How well do first-principles methods describe MgCo6Ge6 (P6/mmm)?

Lattice constant c. Calculations give 7.626 Å with PBEsol, 7.714 Å with PBE and 7.608 Å with r2SCAN. Measurements give 7.745 Å (diffraction).

Volume. Calculations give 13.22 Å³/atom with PET-OMat-S (machine-learned potential), 13.19 Å³/atom with PBE, 12.67 Å³/atom with PBEsol, 12.78 Å³/atom with r2SCAN, 13.19 Å³/atom with SevenNet-0 (machine-learned potential), 12.65 Å³/atom with PET-OMAD-S (machine-learned potential), 13.19 Å³/atom with MACE-MPA-0 (machine-learned potential) and 13.2 Å³/atom with SevenNet-l3i5 (machine-learned potential). Measurements give 13.27 Å³/atom (diffraction).

Lattice constant a. Calculations give 5.018 Å with r2SCAN, 5.066 Å with PBE and 4.993 Å with PBEsol. In the lab it is 5.071 Å (diffraction).